First-principles data

Crystal & Symmetry & Method & Remark & E$_{form}$ [eV per atom] & experiment \\
\hline
V3Mn4Ga & Pmmm & DFT-r2SCAN & doubtful & -0.3 & - \\
BaCuO2 & P4/nmm & BEEF-vdW & doubtful & -1.6 & - \\
manganese disulfide & No. 164 & r2SCAN+rVV10 & - & -0.9 & MnS2 (Pa-3): formation enthalpy -210 kJ/mol (298 K, thermochemical tables) \\
Hf2ZnAl & P4/mmm & DFT-PBEsol & - & -0.3 & - \\